Calculated properties

| compound | space group | system | measured | method | volume [A^3/atom] |
|---|---|---|---|---|---|
| hR6-CaSi₂ | - | - | CaSi2 (P-3m1): volume 22.25 Å³/atom (diffraction) | PBEsol | 21 |
| Ta₂W | P3̄m1, no. 164 | - | - | EAM (force field) | 17 |
| SnSiO₄ | P2, no. 3 | under uniaxial strain of +1% in the [010] direction | - | rigid-ion Morse (force field) | 15 |
| C14 Fe₂Sc | - | - | Fe2Sc (Fd-3m): volume 14.53 Å³/atom (diffraction) | PET-OMat-S (machine-learned potential) | 14 |
| W₇Na | P4̄m2, no. 115 | biaxially strained by +1.5% in the (110) plane | - | PET-OMAD-S (machine-learned potential) | 16 |
| YSc2InN4 | Pmm2 | +1.6% biaxial strain in the (001) plane | - | SevenNet-0 (machine-learned potential) | 13 |
| Zr10AlPb6Sn | P-31m | - | - | TPSS | 23 |
| Ni₅CoFeMn | Pmm2, no. 25 | - | - | PET-OMat-S (machine-learned potential) | 11 |
| Ni₂PBr | P3m1, no. 156 | - | - | PBEsol | 17 |
| GeSi₂O₆ | C222, no. 21 | under uniaxial strain of +0.8% in the [001] direction | - | rigid-ion Morse (force field) | 15 |
| AlCuPtRh | F4̄3m, no. 216 | at 3 gigapascals | - | PBE | 14 |
| Zn₃Mg₂O₅ | R3m, no. 160 | - | - | rigid-ion Morse (force field) | 12 |
| Al₂PAs | R3m, no. 160 | biaxially strained by +1.5% in the (0001) plane | - | GFN1-xTB (tight binding) | 22 |
| NbS₂ | R3m, no. 160 | at 8 gigapascals | - | LDA | 16 |
| V₃Al₃N₈ | Pm, no. 6 | biaxially strained by +1% in the (100) plane | - | PBEsol | 12 |
| TiHfSr₃O₇ | I4mm, no. 107 | biaxially strained by -1.2% in the (001) plane | - | r²SCAN | 14 |